Simulation summary

1. HgTeWO6 (space group P-421m): HSE06@PBE calculated Eg 3.8 eV
2. WMoS3Se (space group Cm), 2D sheet, 1 layer: r2SCAN meta-GGA calculated Eg 1.9 eV
3. B20 AlPt (space group P213), (001) surface, 9.7 Å film: r2SCAN meta-GGA calculated Eg 0.0 eV; vs experiment: bulk AlPt (cubic chiral B20 (FeSi type), P213): band gap = 0 eV (metallic, no gap)
4. Ru4Cu3Ag (space group R-3m): DFT (PBE) calculated Eg 0.0 eV
5. zinc-blende MgTe, (110) facet, 4.6 Å film: r2SCAN meta-GGA calculated Eg 3.5 eV; vs experiment: bulk MgTe (F-43m): band gap = 3.6 eV
6. NiCu2Al (space group R-3m): r2SCAN meta-GGA calculated Eg 0.0 eV
7. MgCd2Se3 (space group P63mc), (10-10) surface, 7.5 Å film: HSE06@PBE calculated Eg 2.4 eV
8. breithauptite (SbNi) (space group P63/mmc): r2SCAN+rVV10 calculated Eg 0.0 eV